Simulation summary

| formula | symmetry | system | functional | result | experimental value |
|---|---|---|---|---|---|
| delafossite YCuO2 | R-3m | temperature: 300 | Boltzmann equation in r²SCAN | mean lattice thermal conductivity in r2SCAN at 300 K 19.6 W/(m K); lattice thermal conductivity in its worst direction at 300 K by the Boltzmann equation in r2SCAN 18.20 W/(m K); ratio of the best direction's lattice thermal conductivity to the worst's at 300 K by the Boltzmann equation in r2SCAN 1.22; mean width of the phonons, as a share of their frequency, at 300 K by the Boltzmann equation in r2SCAN 1.8 %; share of the lattice thermal conductivity that is tunnelling between modes at 300 K by the Boltzmann equation in r2SCAN 1 % | - |
| hexagonal ThZnN₂ | P6₃/mmc | temperature: 300 | Boltzmann equation in r²SCAN | mean lattice thermal conductivity in r2SCAN at 300 K 19.7 W/(m K) | - |
| trigonal beryllium chromate | P3₁21 | temperature: 300 | Boltzmann equation in r²SCAN | mean lattice thermal conductivity in r2SCAN at 300 K 2.2 W/(m K); lattice thermal conductivity in its worst direction at 300 K by the Boltzmann equation in r2SCAN 1.88 W/(m K); ratio of the best direction's lattice thermal conductivity to the worst's at 300 K by the Boltzmann equation in r2SCAN 1.53; mean width of the phonons, as a share of their frequency, at 300 K by the Boltzmann equation in r2SCAN 4.4 %; share of the lattice thermal conductivity that is tunnelling between modes at 300 K by the Boltzmann equation in r2SCAN 29 % | - |
| DyPdSb | F-43m | temperature: 300 | Boltzmann equation in r²SCAN | mean lattice thermal conductivity in r2SCAN at 300 K 6.89 W/(m K); lattice thermal conductivity in its worst direction at 300 K by the Boltzmann equation in r2SCAN 6.89 W/(m K); ratio of the best direction's lattice thermal conductivity to the worst's at 300 K by the Boltzmann equation in r2SCAN 1.00; mean width of the phonons, as a share of their frequency, at 300 K by the Boltzmann equation in r2SCAN 0.8 %; share of the lattice thermal conductivity that is tunnelling between modes at 300 K by the Boltzmann equation in r2SCAN 1 % | - |
| orthorhombic aluminum orthotantalate | Pbcn | temperature: 300 | Boltzmann equation in r²SCAN | mean lattice thermal conductivity in r2SCAN at 300 K 11.1 W/(m K); lattice thermal conductivity in its worst direction at 300 K by the Boltzmann equation in r2SCAN 7.00 W/(m K); ratio of the best direction's lattice thermal conductivity to the worst's at 300 K by the Boltzmann equation in r2SCAN 1.96; mean width of the phonons, as a share of their frequency, at 300 K by the Boltzmann equation in r2SCAN 1.2 %; share of the lattice thermal conductivity that is tunnelling between modes at 300 K by the Boltzmann equation in r2SCAN 6 % | AlTaO4 (C2/m): thermal conductivity = 3.9 W/(m K) (polycrystal, 94.5% dense, 298 K, laser flash with DSC heat capacity) |
| orthorhombic TaLiCs₂S₄ | Fddd | temperature: 300 | Boltzmann equation in r²SCAN | mean lattice thermal conductivity in r2SCAN at 300 K 0.35 W/(m K); lattice thermal conductivity in its worst direction at 300 K by the Boltzmann equation in r2SCAN 0.25 W/(m K); ratio of the best direction's lattice thermal conductivity to the worst's at 300 K by the Boltzmann equation in r2SCAN 2.16; mean width of the phonons, as a share of their frequency, at 300 K by the Boltzmann equation in r2SCAN 7.7 %; share of the lattice thermal conductivity that is tunnelling between modes at 300 K by the Boltzmann equation in r2SCAN 30 % | - |
| Na2HgTiO4 | P2/c | temperature: 300 | Boltzmann equation in r²SCAN | mean lattice thermal conductivity in r2SCAN at 300 K 2.86 W/(m K) | - |
| monoclinic RbSbO₂ | C2/c | temperature: 300 | Boltzmann equation in r²SCAN | mean lattice thermal conductivity in r2SCAN at 300 K 1.78 W/(m K); lattice thermal conductivity in its worst direction at 300 K by the Boltzmann equation in r2SCAN 0.73 W/(m K); ratio of the best direction's lattice thermal conductivity to the worst's at 300 K by the Boltzmann equation in r2SCAN 4.45; mean width of the phonons, as a share of their frequency, at 300 K by the Boltzmann equation in r2SCAN 4.1 %; share of the lattice thermal conductivity that is tunnelling between modes at 300 K by the Boltzmann equation in r2SCAN 8 % | - |
| RaIF | P4/nmm | temperature: 300 | Boltzmann equation in r²SCAN | mean lattice thermal conductivity in r2SCAN at 300 K 1.46 W/(m K) | - |
| orthorhombic zirconium titanate | Pca2₁ | temperature: 300 | Boltzmann equation in r²SCAN | mean lattice thermal conductivity in r2SCAN at 300 K 3.49 W/(m K); lattice thermal conductivity in its worst direction at 300 K by the Boltzmann equation in r2SCAN 2.54 W/(m K); ratio of the best direction's lattice thermal conductivity to the worst's at 300 K by the Boltzmann equation in r2SCAN 1.58; mean width of the phonons, as a share of their frequency, in r2SCAN at 300 K 2.6 %; share of the lattice thermal conductivity that is tunnelling between modes at 300 K by the Boltzmann equation in r2SCAN 21 % | - |
| cadmium dolomite (MgCdC₂O₆) | - | temperature: 300 | Boltzmann equation in r²SCAN | mean lattice thermal conductivity in r2SCAN at 300 K 6.37 W/(m K); lattice thermal conductivity in its worst direction at 300 K by the Boltzmann equation in r2SCAN 5.58 W/(m K); ratio of the best direction's lattice thermal conductivity to the worst's at 300 K by the Boltzmann equation in r2SCAN 1.21; mean width of the phonons, as a share of their frequency, in r2SCAN at 300 K 1.7 %; share of the lattice thermal conductivity that is tunnelling between modes at 300 K by the Boltzmann equation in r2SCAN 5 % | - |
| tetragonal ZnLiRbS₂ | I4̄m2 | - | Boltzmann equation in r²SCAN | mean lattice thermal conductivity in r2SCAN at 300 K 2.86 W/(m K) | - |
| chalcopyrite copper gallium ditelluride | - | temperature: 300 | Boltzmann equation in r²SCAN | mean lattice thermal conductivity in r2SCAN at 300 K 11.8 W/(m K); lattice thermal conductivity in its worst direction at 300 K by the Boltzmann equation in r2SCAN 11.70 W/(m K); ratio of the best direction's lattice thermal conductivity to the worst's at 300 K by the Boltzmann equation in r2SCAN 1.01; mean width of the phonons, as a share of their frequency, at 300 K by the Boltzmann equation in r2SCAN 1.0 %; share of the lattice thermal conductivity that is tunnelling between modes at 300 K by the Boltzmann equation in r2SCAN 1 % | thermal conductivity = 7.4 W/(m K) (300 K) |
| LiZnVO4 | Cmcm | temperature: 300 | Boltzmann equation in r²SCAN | mean lattice thermal conductivity in r2SCAN at 300 K 4.3 W/(m K); lattice thermal conductivity in its worst direction at 300 K by the Boltzmann equation in r2SCAN 3.98 W/(m K); ratio of the best direction's lattice thermal conductivity to the worst's at 300 K by the Boltzmann equation in r2SCAN 1.14; mean width of the phonons, as a share of their frequency, at 300 K by the Boltzmann equation in r2SCAN 5.5 %; share of the lattice thermal conductivity that is tunnelling between modes at 300 K by the Boltzmann equation in r2SCAN 12 % | - |
| monoclinic AgLa₂SBr₅ | Pm | temperature: 300 | Boltzmann equation in r²SCAN | mean lattice thermal conductivity in r2SCAN at 300 K 0.70 W/(m K); lattice thermal conductivity in its worst direction at 300 K by the Boltzmann equation in r2SCAN 0.58 W/(m K); ratio of the best direction's lattice thermal conductivity to the worst's at 300 K by the Boltzmann equation in r2SCAN 1.47; mean width of the phonons, as a share of their frequency, at 300 K by the Boltzmann equation in r2SCAN 7.2 %; share of the lattice thermal conductivity that is tunnelling between modes at 300 K by the Boltzmann equation in r2SCAN 31 % | - |
| LuCuO2 | P63/mmc | temperature: 300 | Boltzmann equation in r²SCAN | mean lattice thermal conductivity in r2SCAN at 300 K 20.3 W/(m K) | - |